{"formula": "wurtzite CuH", "xc": "OFR2", "bulk modulus B0 [GPa]": 124, "measured": "bulk modulus 72.5 GPa (298 K, DAC XRD compression)"}
{"formula": "spinel CoCr₂O₄", "xc": "PET-OMATPES (a learned potential that was trained on r2SCAN), at its own relaxed structure and not DFT's", "volume [Å³/atom]": 10.4, "measured": "volume 10.34 Å³/atom (diffraction)"}
{"formula": "frankdicksonite (BaF₂)", "xc": "r2SCANh", "theoretical smallest direct band-gap energy Eg,dir [eV]": 8.51, "measured": "smallest direct gap 11.0 eV (far-UV reflectance)"}
{"formula": "elpasolite Cs₂NaFeCl₆", "xc": "BEEF-vdW", "unit-cell edge length a [Å]": 10.621, "measured": "a = 10.278 Å (30 K, neutron powder diffraction)"}
{"formula": "fluorite-type LaH2", "sg": "Fm-3m", "xc": "revPBE", "unit-cell edge length a [Å]": 5.693, "measured": "a = 5.667 Å (fluorite, X-ray diffraction)"}
{"formula": "delta-Er₂S₃", "xc": "HSEsol", "remark": "4f levels left out", "theoretical smallest direct band-gap energy Eg,dir [eV]": 2.13, "measured": "band gap 2.58 eV (monoclinic, single crystal)"}
{"formula": "B2 YCu", "xc": "SCAN", "volume [Å³/atom]": 20.6}
{"formula": "Ba₂YTaO₆", "sg": "Fm3̄m", "xc": "DFT (LDA)", "volume [Å³/atom]": 14.5}
{"formula": "chalcopyrite CuGaTe2", "sg": "I-42d", "xc": "RPBE", "c33 [GPa]": 61.7, "c44 [GPa]": 30.7, "c66 [GPa]": 31.1}
{"formula": "CuMnO2", "sg": "C2/m", "xc": "vdW-DF2", "isotropic shear modulus [GPa]": 39.2, "Young's modulus of a randomly oriented polycrystal [GPa]": 103, "isotropic Poisson ratio ν": 0.315, "c11 [GPa]": 84.5, "c12 [GPa]": 45.9, "c13 [GPa]": 53.6}
{"formula": "CdCl2-type NiCl2", "sg": "R-3m", "case": "on the r2SCAN+rVV10 structure", "xc": "hybrid DFT (HSE06)", "remark": "on the structure from r²SCAN+rVV10", "high-frequency dielectric constant": 3.61}
{"formula": "mixed-valence perovskite CsAuBr₃", "xc": "HSEsol", "ΔEf [eV/atom]": -0.98}
{"formula": "HgF", "sg": "I4/mmm", "xc": "DFT (PBEsol)", "ΔEf [eV/atom]": -1.18, "measured": "formation enthalpy -485.34 kJ/mol for Hg2F2 (298 K)"}
{"formula": "6H-Ba₃ZnSb₂O₉", "xc": "r2SCAN, corrected for spin-orbit coupling", "ΔEf [eV/atom]": -2.32}
{"formula": "NaGe₃P₃", "sg": "Pmc2₁", "xc": "revPBE", "volume [Å³/atom]": 24.4, "measured": "volume 22.51 Å³/atom (93 K, diffraction)"}
{"formula": "pyrite-type NiSe₂", "sg": "Pa3̄", "xc": "DFT (r2SCAN)", "ΔEf [eV/atom]": -0.33, "measured": "formation enthalpy -115.5 kJ/mol (298.15 K, direct reaction calorimetry)"}
{"formula": "zinc-blende AlN", "xc": "revPBE+D3", "unit-cell edge length a [Å]": 4.361, "measured": "a = 4.38 Å (zincblende, 298 K)"}
{"formula": "scheelite-type CaMoO₄", "xc": "r2SCAN+rVV10", "binding energy per atom relative to free atoms [eV/atom]": 6.06}
{"formula": "GdPt₂", "sg": "Fd3̄m", "xc": "vdW-DF2", "unit-cell edge length a [Å]": 7.970, "measured": "a = 7.577 Å (C15 Cu2Mg type)"}
{"formula": "Fe₂Ge₃", "sg": "P4̄c2", "xc": "DFT (PBEsol)", "total magnetic moment per atom [Bohr magnetons per atom]": 0.00}
{"formula": "IrSn2", "sg": "Fm-3m", "xc": "r2SCAN+D3", "volume [Å³/atom]": 21.2, "measured": "volume 21.22 Å³/atom (diffraction)"}
{"formula": "MnSn2", "sg": "I4/mcm", "xc": "DFT (LDA)", "volume [Å³/atom]": 18.1, "measured": "volume 20.13 Å³/atom (diffraction)"}
{"formula": "B1 LaSe", "xc": "optB86b-vdW", "ΔEf [eV/atom]": -2.04, "measured": "formation enthalpy -405 kJ/mol (cubic, 298 K)"}
{"formula": "tetragonal Cd₃P₂", "case": "r2SCAN-optimized structure", "xc": "CAM-B3LYP", "theoretical electronic band gap [eV]": 2.94, "measured": "band gap 0.5 eV (tetragonal, approximate value)"}